DFT results

Crystal & Symmetry & Case & experimental value & Functional & Remark & Result \\
\hline
HgBe7S6Te2 & P3m1 & - & - & SevenNet-0 (machine-learned potential) & - & heat of formation -0.65 eV/atom \\
ordered Sn0.5Ge0.5Se0.5Te0.5 & Pmc2_1, #26 & (100)-plane biaxial strain: -2% & - & r2SCAN+rVV10 & - & lattice parameter along the a axis 4.176 Å; cell length b 4.487 Å; c-axis length 11.56 Å; D_calc 6.102 g/cm^3; nearest-neighbor distance averaged over all atoms 2.644 Å; shortest center-to-vertex distance in the Se coordination polyhedron 2.498 Å \\
LuAP & Cm, #8 & - & - & MACE-MPA-0+D3(BJ) (machine-learned potential) & - & average volume per atom 11.0 Å^3/atom \\
Ge1 O7 Sc2 Si1 & Cm, #8 & (001)-plane biaxial strain: -0.8% & - & r2SCAN+rVV10 & - & effective mass of electrons 2.19 m_e \\
ordered AlP0.25As0.5Sb0.25 & Cm, #8 & - & - & PET-OMAD-S (machine-learned potential) & - & bulk modulus B0 65 GPa \\
Al1 In1 O3 & C2/m, #12 & - & - & DFT-PBE & - & D_calc 5.592 g/cm^3; nearest-neighbor distance averaged over all atoms 1.945 Å; lattice parameter along the a axis 11.31 Å; cell length b 3.092 Å; c-axis length 6.662 Å; cell angle beta (conventional cell) 104.7 ° \\
Ge1 In2 S2 Te2 & - & ultrathin sheet & - & DFT-PBEsol & - & nearest-neighbor distance averaged over all atoms 2.711 Å; distance between the outermost atomic planes 9.865 Å; lattice parameter along the a axis 3.950 Å; average In-site bond length (6 nearest neighbors) 2.778 Å \\
ordered Zr0.25Ti0.75O2 & P-4m2, #115 & (001)-plane biaxial strain: -2.4% & - & PET-MAD-S 1.6+D3(BJ) (machine-learned potential) & - & average volume per atom 11.8 Å^3/atom \\
rutile SnO2 & P42/mnm & - & volume = 11.91 Å³/atom (diffraction) & optB88-vdW & - & average volume per atom 12.7 Å^3/atom \\
LiNbS2 & P-3m1 & - & - & SevenNet-0 (machine-learned potential) & - & bulk modulus B0 65 GPa \\
ordered Si1.5Ge0.5C & I-4m2, #119 & - & - & DFT (LDA) & - & heat of formation 0.31 eV/atom \\
Al1 Ga1 In1 P3 & P3m1, #156 & - & - & GW (G0W0@PBEsol) & - & calculated Eg 1.66 eV \\
ordered Sn0.5Si0.5O2 & F222, #22 & (001)-plane biaxial strain: -3% & - & PBE+D3(BJ) & - & effective mass of electrons 0.61 m_e \\
Cu1 Li2 Ti1 & P4/mmm, #123 & under 16 GPa & - & PET-OMat-S (machine-learned potential) & - & average volume per atom 12.3 Å^3/atom \\
bismuth & P4/nmm, #129 & - & - & DFT-PBEsol & doubtful & mean Fermi velocity ⟨vF⟩ 13.40 10⁵ m/s \\
Mn6Cd2CN & P4/mmm & - & - & DFT-HSE06 & - & magnetic moment per atom 2.19 μ_B/atom \\
CaCdF4 & P4/mmm & - & - & DFT (LDA) & doubtful; without LO-TO splitting & top zone-centre optical mode 408 cm⁻¹ \\
Li1 S1 Sc1 Te1 & Pmm2, #25 & - & - & DFT-r2SCAN & - & average volume per atom 22.6 Å^3/atom \\
Hf1 O9 Sn3 Ti2 & P4mm, #99 & - & - & DFT-PBE & - & effective mass of electrons 1.12 m_e \\
As1 In3 P1 Sb1 & Cm, #8 & (001)-plane biaxial strain: +2.25% & - & DFT-PBE & - & average volume per atom 31.4 Å^3/atom \\
ordered In0.5Ga0.25Al0.25P & P3m1, #156 & - & - & GFN1-xTB (tight binding) & - & bulk modulus B0 70 GPa \\
Pt1 Te1 & R-3m, #166 & (10-10)-plane biaxial strain: -2.4% & - & r2SCAN+rVV10 & - & density of states within about 0.2 eV of the Fermi energy 0.445 states/eV per atom; mean Fermi velocity ⟨vF⟩ 8.477 10⁵ m/s; strain-induced change in total energy 8.401 meV atom⁻¹; mean biaxial stress (tension positive) -2.382 GPa \\
As1 Ga1 Se2 Te1 & R3m, #160 & with the lattice vectors of SbGaSe2Te & - & PBE+D3(BJ) & - & calculated Eg 0.19 eV \\
iron & Im-3m, #229 & (001)-plane biaxial strain: +0.8% & unstrained Fe (α, Im-3m): ordered moment = 2.175 μB (for Fe, 300 K, spin moment) & WC & - & density of states within about 0.2 eV of the Fermi energy 0.927 states/eV per atom; mean Fermi velocity ⟨vF⟩ 4.377 10⁵ m/s; spin polarisation of the electronic states near the Fermi level 39.53 %; largest on-site spin moment 2.048 μ_B \\